Simulation summary

Within DFT (PBEsol), LiNbO3-type MgTiO3 (R3c) is found to have a calculated lowest direct bandgap of 3.652 eV. In the lab, MgTiO3 (geikielite, R-3) shows a band gap of 3.7 eV. Cl6InNiRb(11-20) surface (P312) (12.7 Å thick film) was studied in MACE-MPA-0 (machine-learned potential), where its γ$_{surf}$ equals 0.15 J m-2. Within SevenNet-l3i5 (machine-learned potential), Ca substituting for Sc (site 2 of 2) in YSc4In3N8 (P2/m) (1 in 12) is found to have a ΔE$_{sub}$ of 1.83 eV. Within rVV10, Ti$_2$ZrMoSe$_8$ (C2/m) (remark: without LO-TO splitting) is found to have a highest Γ-point phonon frequency of 272 cm⁻¹. Within DFT (PBEsol), a (10$\bar{1}$0)-oriented surface of EuHgPb (P6$_3$mc) (12.9 Å slab) is found to have a total magnetic moment per atom of 2.37 Bohr magnetons per atom. Within HISS, a (10$\bar{1}$0)-oriented surface of Y$_2$ZrZn$_3$ (P$\bar{3}$m1) (4.2 Å slab) is found to have an electronic density of states near the Fermi level (within about 0.2 eV) of 0.967 states/eV per atom. Within HISS, a (100)-oriented surface of ordered Sn$_{0.25}$Ge$_{0.75}$ (C2) (hydrogen-terminated film, 16.7 Å thick) is found to have a calculated lowest direct bandgap of 1.311 eV. Within HSE06 hybrid DFT, silver aluminum oxide (I$\bar{4}$2d) is found to have a calculated VBM–CBM gap of 2.32 eV. As measured, AgAlO2 (Pna21) has a band gap of 2.95 eV (powder).